Simulation summary

formula	symmetry	case	functional	remark	result	measured
BTaO4	I4_1/amd	-	SevenNet-0 (machine-learned potential)	-	ΔHf -2.7 eV atom⁻¹	-
magnesia	-	(110) slab, 19.3 Å film	LDA	doubtful: it includes the strain energy of another functional's geometry	surface energy per unit area 2.6 J/m^2	MgO (Fm-3m): mean surface energy = 1 J/m² (298 K, in vacuum)
CdZn2SSe2	P3m1	(11-20) slab, 4.0 Å film	PBEsol	-	ionization potential (IP) 5.9 eV	-
ordered Hf0.5Ti0.5O2	I4_1md	(110) slab, 4.7 Å film	PBEsol+U	doubtful: it includes the strain energy of another functional's geometry	surface energy per unit area 1.0 J/m^2	-
boron nitride	P-6m2	freestanding sheet, 3 layers	HSE06	-	calculated E_gap 5.7 eV	BN (P-6m2): optical gap = 5.83 eV (film, 1 layer, UV-vis absorption)
indium(III) antimonide	-	(110) slab, 6.9 Å film	PBEsol	doubtful: the gap is so narrow that the bands may be crossed or inverted	calculated E_gap 0.1 eV	bulk InSb (sphalerite, F-43m): band gap = 0.18 eV (at Γ)
ordered AgIn0.5Ga0.5Se2	I-4	(100) slab, 15.0 Å film	r2SCAN	-	average nearest-neighbor distance 2.468 Å; vertical distance between the film's topmost and bottommost nuclei 15.53 Å; shortest nearest-neighbor distance 2.276 Å	-
ordered Mg0.125Zn0.875O	Amm2	N(O) (site 3 of 5), 4.17% N	PBEsol	-	total magnetic moment per cell 1 μB; max. atomic spin moment ms 0.301 μB	-
palladium diselenide	Pa-3	-	PBE	-	ΔHf -0.3 eV atom⁻¹	-
ordered Na0.5Li0.5H	P4/mmm	-	PBEsol	-	electron band mass 0.44 m_0	-
WTiO4	Cm	-	PBEsol	doubtful: the cell isn't fully relaxed	ΔHf -2.5 eV atom⁻¹	-
Mg2Si	Fm-3m	-	HSE06@PBE	-	calculated minimum direct energy gap 2.603 eV	smallest direct gap = 2.17 eV (roughly, at 77 K, by reflectivity)
dicalcium nitride	R-3m	(11-20) slab, 10.7 Å film	PET-OMAD-S (machine-learned potential)	-	surface energy per unit area 0.7 J/m^2	-
ordered Ta0.5Nb0.5N	P-3m1	(10-10) slab, 10.1 Å film	PBEsol	-	WF 3.3 eV	-
ordered Sb2Se2.5S0.5	Pmn2_1	-	LDA	doubtful: it includes the strain energy of another functional's geometry	alloy formation enthalpy from the Pnma parent compounds Sb2Se3 and Sb2S3 4.085 meV atom⁻¹	-
silicon dioxide	P2_13	neutral Va(O) (site 2 of 2), 24-atom cell	HSE06	-	calculated largest gap near EF 7.179 eV; calculated energy gap between occupied and unoccupied states 7.179 eV	undoped SiO2 (phase not stated): band gap = 9.0 eV (indirect)
orthorhombic iridium monosilicide	-	As(Si), 1 in 16	r2SCAN	doubtful: it includes the strain energy of another functional's geometry	substitution energy E_sub 0.9 eV	-
MoGeSi	Cmmm	(010) slab, 12.1 Å film	MACE-MPA-0 (machine-learned potential)	-	surface energy per unit area 1.7 J/m^2	-
PbSnSe2	P4/nmm	(100) slab, 4.3 Å film	r2SCAN	-	ionization potential (IP) 4.9 eV	-
SnSSe	Cm	freestanding sheet, 2 layers	LDA	doubtful	electron affinity χ 5.5 eV	-
WMo5	P4/mmm	neutral C(i), 24-atom cell, Mo-rich	PBEsol	-	E_form 1.8 eV	-
ordered Zn0.25Cd0.75S	P-43m	-	PET-OMat-S (machine-learned potential)	-	incompressibility 57 GPa	-
TaC	-	(110) film, about 9 Å thick, with Nb for the outermost Ta	PBEsol	-	near-Fermi-level density of states (DOS, window half-width ≈ 0.2 eV) 0.350 states/eV per atom	-
α-quartz GeO2	P3221	-	PBE	-	static relative permittivity 6	GeO2 (P42/mnm): static permittivity = 14.5 (single crystal, in the basal plane, infrared reflectance)
ordered Sn0.125Ge0.125Si0.75O2	C2	-	PBE	doubtful: it includes the strain energy of another functional's geometry	ΔHf -2.3 eV atom⁻¹	-
TaVSe8	P422	-	PBE	-	volume 22 A^3/atom	-
Cs2Se3	Cmc21	(100) surface, 16.2 Å film	PET-OMAD-S (machine-learned potential)	-	surface energy per unit area 0.2 J/m^2	-
Bi4Sb2Te2S7	-	sheet	PBEsol	-	E_mix (reference: Bi4Sb2Te9 and Bi4Sb2S9 sheets of the same type) 42.32 meV atom⁻¹	-
rutile-type ruthenium(IV) oxide	-	(100) slab, 11.2 Å film	WC	-	near-Fermi-level density of states (DOS, window half-width ≈ 0.2 eV) 0.581 states/eV per atom	-
SnSiO4	Pmmm	-	r2SCAN	-	density ρ 5.787 g/cc; average nearest-neighbor distance 1.874 Å; unit cell dimension a 2.947 Å; b lattice parameter 6.348 Å; unit cell dimension c 6.466 Å; average distance from Si to its 6 nearest neighbors 1.884 Å	-
W2MoSi6	C222	Mn(Mo), 1 in 4	r2SCAN	-	substitution energy E_sub 1.3 eV	-
ordered ZnS0.6Te0.4	C2	neutral Va(Te), 40-atom cell, from the pure elements	r2SCAN	-	E_form 3.2 eV	-